cubic barium zirconium oxide (Pm-3m), +2.4% strain applied along the [111] axis
functional: HSE06@PBE
theoretical band gap: 4.90 eV
observed: unstrained BaZrO3 (cubic perovskite, Pm-3m): band gap = 4.8 eV (powder, UV-visible spectroscopy)

ordered Mg0.2Cd0.8O (R3m)
functional: PBE
heat of formation: -1.28 eV/atom

WZrS4, atomically thin sheet, in-plane uniaxial ε = -1%, ⊥ shortest lattice translation
functional: PBE
a: 3.346 angstrom
cell parameter along the b axis: 5.864 angstrom
mean NN distance: 2.457 angstrom
distance between the outermost atomic planes: 3.225 angstrom
shortest S nearest-neighbour distance: 2.443 angstrom
first-shell S bond distance (max.): 2.616 angstrom

In2GaP3 (Imm2)
functional: PBEsol
density ρ: 4.619 g/cc
mean NN distance: 2.420 angstrom
a: 4.044 angstrom
cell parameter along the b axis: 12.15 angstrom
lattice parameter c: 5.741 angstrom
⟨d⟩ from the P site to its 4 NNs: 2.483 angstrom